Simulation summary

C15 HfCo2 (Fd-3m) was studied in DFT (r2SCAN), where its binding energy per atom relative to free atoms equals 5.56 eV/atom. Within hybrid DFT (HSE06), mixed-valence perovskite AuCsI$_{3}$ (after r2SCAN+rVV10 structural relaxation) is found to have a theoretical E$_{g}$ of 0.76 eV. In experiments on AuCsI3 (I4/mmm), the band gap is 1.31 eV. Within PBE+D3, BaV2O6·H2O (P212121) is found to have a G$_{iso}$ of 17.1 GPa, a Young's modulus (isotropic average) of 44.1 GPa, a Poisson coefficient ν in the isotropic approximation of 0.289, a C$_{11}$ of 60.3 GPa, a C$_{12}$ of 30.6 GPa and a C$_{13}$ of 25.0 GPa. NaLiHSiB3O8 (P21/c) was studied in AM05, where its K$_{0}$ equals 51 GPa. Within r²SCANh, rocksalt SeSr (Fm$\bar{3}$m) is found to have a theoretical E$_{g}$ of 3.21 eV. Experimentally, SeSr (Fm-3m) has a band gap of 3.81 eV (single crystal, optical spectra). pyrite-type PtSb$_{2}$ was studied in r²SCAN+D4, where its C$_{33}$ equals 252 GPa, its C$_{44}$ equals 59.0 GPa and its C$_{66}$ equals 59.0 GPa. In the lab, it shows a C44 of 59 GPa (pyrite, single crystal, 298 K, ultrasonic pulse-echo). Within r²SCAN0, H$_{2}$O$_{7}$Ti$_{3}$ (C2/m) is found to have a theoretical minimum vertical gap between the valence and conduction bands of 6.07 eV. Measurements on H2O7Ti3 (layered trititanate, C2/m) find a band gap of 3.65 eV (nanostructure, UV-vis diffuse reflectance). Within revPBE+D3, CeK$_{2}$O$_{8}$P$_{2}$ (I4$_{1}$/amd) is found to have a length of lattice vector a of 6.895 Å and a c-axis lattice parameter of 17.793 Å. Measurements on it find a = 7.032, c = 16.68 Å (diffraction). Within r²SCANh, tetragonal BiClO (remark: the highest of several in any direction) is found to have a LO phonon frequency at Γ of 552 1/cm. kesterite-type Cu$_{2}$GeSe$_{4}$Zn was studied in DFT (PBE), where its length of lattice vector a equals 5.669 Å and its c-axis lattice parameter equals 11.266 Å. Measurements on Cu2GeSe4Zn (I-4) find a = 5.609, c = 11.043 Å (295 K, neutron powder Rietveld refinement). Within r²SCAN+rVV10, Ag6Mo10O33 (P-1) is found to have a formation energy per atom of -1.76 eV/atom. In$_{2}$O$_{16}$Rb$_{2}$Te$_{6}$ (P$\bar{1}$) was studied in PBE0, where its theoretical minimum vertical gap between the valence and conduction bands equals 5.21 eV.